Calculated properties

compound	symmetry	case	measured	theory	remark	calculated bandgap energy [eV]
ZnSe (zinc selenide)	-	on the lattice of ZnS	ZnSe (F-43m): band gap 2.7 eV (p-type)	HSE06@PBE	-	3.06
ordered Cd0.2Hg0.8S	I-4m2	-	-	r2SCAN	doubtful: the gap is so narrow that the bands may be crossed or inverted	0.10
Se1 Te1 Ti1	-	freestanding sheet	-	HSE06	-	0.96
S2 Sc1 Ta1	P-3m1	+1.5% biaxial strain in the (11-20) plane	-	optB86b-vdW	-	0.00
ordered Ge0.5Si0.5O2	Fmmm	-	-	HSE06@PBE	-	6.07
ordered Sn0.25Si0.75O2	C2/m	-	-	PBEsol	-	3.32
ordered PbS0.5Se0.5	C2/m	-	PbS0.5Se0.5 (alloy, Fm-3m): band gap 0.33 eV (300 K)	PBEsol0	-	1.20
BaSnZr2O6	Pmm2	+1% biaxial strain in the (001) plane, other dimensions held	-	PBEsol	-	2.76
orthorhombic germanium monosulfide	-	-	band gap 1.65 eV	HSE06@PBE	-	1.94
tetragonal strontium stannate	-	-	SrSnO3 (Pnma): optical gap 4.1 eV (roughly, an indirect gap, at an unstated temperature)	PBE0@PBE	-	4.21
Nb3 O8 Ti1	Immm	-1% biaxial strain in the (001) plane	-	r2SCAN	-	0.00
Al1 P3 Sc2	P-6m2	-	-	r²SCAN+rVV10	-	0.00